CsCuI3 (space group P63/mmc)
functional: SevenNet-l3i5 (machine-learned potential)
E_f: -0.8 eV per atom

LiHfZr2 (space group Pmm2)
functional: PW91
remark: doubtful: it includes the strain energy of another functional's geometry
E_f: 0.2 eV per atom

wurtzite AlN
functional: GGA-PBE
E_f: -1.4 eV per atom
experiment: formation enthalpy -318 kJ/mol (hexagonal, 298 K)

ZnS3 (space group P-4m2)
functional: GGA-PBEsol
E_f: -0.1 eV per atom

Hf3SnS8, 2D sheet
functional: WC
remark: doubtful: it includes the strain energy of another functional's geometry
E_f: -1.3 eV per atom

Mn2Al2PbSi (space group P4mm)
functional: MACE-MPA-0 (machine-learned potential)
E_f: 0.0 eV per atom

Ge2ZrHfO6 (space group P4/mmm)
functional: GGA-PBE
remark: doubtful: it includes the strain energy of another functional's geometry
E_f: -2.1 eV per atom

HfTiSi2 (space group Cmmm)
functional: GGA-PBEsol
E_f: -0.5 eV per atom

CuGaSe2 (space group P3m1)
functional: PET-OMat-S (machine-learned potential)
E_f: -0.4 eV per atom
experiment: CuGaSe2 (I-42d): formation enthalpy -316.6 kJ/mol

AlSb (space group P4/nmm)
functional: LDA
E_f: 0.2 eV per atom
experiment: AlSb (cubic, F-43m): formation enthalpy -50.2 kJ/mol, or -0.26 eV/atom (298 K)

MgNb2O6 (space group P42/mnm)
functional: GGA-PBEsol
remark: doubtful: it includes the strain energy of another functional's geometry
E_f: -2.8 eV per atom
experiment: MgNb2O6 (Pbcn): formation enthalpy -2576 kJ/mol (powder, DSC heat of reaction of MgO with Nb2O5)

CrMoC2 (space group P4/mmm)
functional: LDA
remark: doubtful: it includes the strain energy of another functional's geometry
E_f: 0.2 eV per atom

Ga4PAs2Sb (space group Pm)
functional: PET-MAD-S 1.6 (machine-learned potential)
E_f: -0.4 eV per atom

In2B2N3P (space group P3m1)
functional: PET-OMat-S (machine-learned potential)
E_f: 0.0 eV per atom

Fe2CoPd (space group Cmmm)
functional: GGA-PBEsol
E_f: 0.1 eV per atom

LiNd2AgAs4 (space group P-4m2)
functional: GGA-PBE
E_f: -0.9 eV per atom

TaTiSi2 (space group Pmc21)
functional: r²SCAN
remark: doubtful: it includes the strain energy of another functional's geometry
E_f: -0.6 eV per atom

SnMoSe3Te, 2D sheet
functional: PET-OMat-S (machine-learned potential)
E_f: -0.2 eV per atom

K2MnAlF7 (space group Imma)
functional: PBE+U
E_f: -3.4 eV per atom

Re4S5Se3 (space group P3m1)
functional: PBE+D3(BJ)
E_f: -0.3 eV per atom

ZnWO4 (space group F-43m)
functional: GGA-PBE
E_f: -2.0 eV per atom
experiment: ZnWO4 (P2/c): formation enthalpy -293 kcal/mol, or -2.12 eV/atom (298 K)

Sr2TiMoTe6 (space group P-3m1)
functional: GGA-PBEsol
E_f: -0.7 eV per atom

ScNiSn (space group Pnma)
functional: GGA-PBE
E_f: -0.6 eV per atom

Tl2MnGeTe4 (space group I-42m)
functional: GGA-PBEsol
E_f: -0.1 eV per atom

SrPr2Mn3O9 (space group C2/c)
functional: PBE+U
E_f: -2.8 eV per atom

Al2B2N3Sb (space group Pmm2)
functional: LDA
remark: doubtful: it includes the strain energy of another functional's geometry
E_f: -0.1 eV per atom

CdZnS2 (space group P3m1)
functional: GGA-PBE
E_f: -0.7 eV per atom

In3Li5O4 (space group C2/m)
functional: WC
E_f: -1.2 eV per atom

BaSrBi (space group Imm2)
functional: MACE-MPA-0 (machine-learned potential)
E_f: -0.8 eV per atom

Si3GeGa2 (space group F222)
functional: GGA-PBE
E_f: 0.2 eV per atom

SnSi5 (space group P3m1)
functional: GGA-PBEsol
E_f: 0.1 eV per atom

BAl3N4 (space group Pm)
functional: PET-MAD-S 1.6 (machine-learned potential)
E_f: -1.4 eV per atom